DFT results

With SevenNet-l3i5 (machine-learned potential), we obtain for potassium niobium oxide (space group Pm-3m, #221) a bulk modulus B of 174 GPa. Experimentally, KNbO3 (Amm2) has a bulk modulus of 142 GPa (high-pressure X-ray diffraction).